We ran DFT-LDA on L12 Zn$_3$Ti (-1% uniaxial deformation along [110]) and found that its volume is 14 Å³/atom. Experimentally, unstrained Zn3Ti (Pm-3m) has a volume of 15.20 Å³/atom (diffraction). We ran MACE-MPA-0 (machine-learned potential) on Cd2HgF6 (space group P-3m1) (+3% biaxial strain in the (0001) plane) and found that its volume is 15 Å³/atom. We ran PET-OMat-S (machine-learned potential) on ZnO (space group P63mc) and found that its volume is 12 Å³/atom. We ran PET-OMat-S (machine-learned potential) on In$_4$CdAs$_4$S (space group R3m) and found that its volume is 29 Å³/atom.